r2SCAN run on Ag3PS4 (space group Pmn2_1, No. 31) finished: lattice constant a = 7.617 Å, lattice constant b = 6.933 Å, lattice constant c = 6.455 Å, density = 4.703 g/cm³, mean distance to the nearest neighbour = 2.228 Å, shortest distance between two atoms = 2.042 Å; vs measured: a = 7.647, b = 6.858, c = 6.506 Å (diffraction, on the paper's own axes)
PBEsol run on ScInGaN3 (space group P3m1), Al substituting for Ga, 1 in 4 finished: lattice constant a = 3.153 Å, lattice constant c = 7.621 Å, mean distance from the doped site to its 6 nearest neighbours = 2.129 Å, change in volume per atom = -0.745 %
PBEsol run on wurtzite MgO finished: lattice constant a = 3.301 Å, lattice constant c = 5.014 Å, density = 2.829 g/cm³, mean distance to the nearest neighbour = 1.974 Å, shortest distance between two atoms = 1.974 Å; vs measured: MgO (Fm-3m): density 3.5 g/cm³ (pore-free)
PBEsol run on K4CuAlF8 (space group C2/m, No. 12), O replacing F (site 5 of 5), doped with 6.25% oxygen finished: lattice constant a = 13.33 Å, lattice constant b = 3.960 Å, lattice constant c = 8.330 Å, mean distance from the doped site to its 2 nearest neighbours = 1.773 Å, change in volume per atom = -3.453 %